DFT results

We ran DFT-r2SCAN on La5Ni11 [R3m] and found that its density is 8.65 g/cm³, its cohesive energy (E_coh) is 4.68 eV atom⁻¹ and its N(EF) is 0.602 per eV per atom. We ran DFT-HSE06 on dimorphite (As4S3) [Pnma] and found that its calculated smallest direct gap is 2.86 eV. We ran r²SCAN+rVV10 on AlGaMo [Cmcm] and found that its density is 7.12 g/cm³, its formation energy with respect to competing phases is 29 meV/atom, its cohesive energy (E_coh) is 4.51 eV atom⁻¹ and its N(EF) is 0.23 per eV per atom. When IrMgO₄ [P2₁/c] is calculated with DFT-r2SCAN, the cell volume per atom is 10.8 Å³/atom. We ran r²SCAN+rVV10 on Cu₄CsAs₂ [R-3m] and found that its ΔEf is -0.21 eV atom⁻¹. We ran DFT-r2SCAN on KLu2Sc3Ir4Au2 [P4/mmm] and found that its net magnetization is 0.00 μB per atom. When Al₂YN₃ [Cmc2₁] is calculated with r²SCANh, the calculated smallest direct gap is 3.50 eV, the calculated Eg (with SOC) is 3.32 eV, the density is 4.15 g/cm³ and the formation energy with respect to competing phases is 101 meV/atom. When the (001) surface plane of AlRu₂Ge₂ [I4/mmm] is calculated with DFT-r2SCAN, the work function is 4.61 eV. When W₅V₄S [Cmcm] is calculated with DFT-PBEsol, the cell volume per atom is 14.2 Å³/atom. We ran r²SCAN+rVV10 on the (100) surface plane of Al₂Ga₃Zn₃CdCsTe₃Se₉ [P1] and found that its γ_surf is 0.52 J/m2. Experiment gives ZnMgO2 (alloy, P63mc) a band gap of 4.5 eV (film). We ran DD-RSH-CAM with spin-orbit coupling on ZnMgO₂ [P4/nmm] and found that its calculated electronic band gap is 5.51 eV. When In₈Mg [I4/mmm] is calculated with DFT (LDA), the shear modulus is 7 GPa and the Young's modulus (Y) is 19 GPa.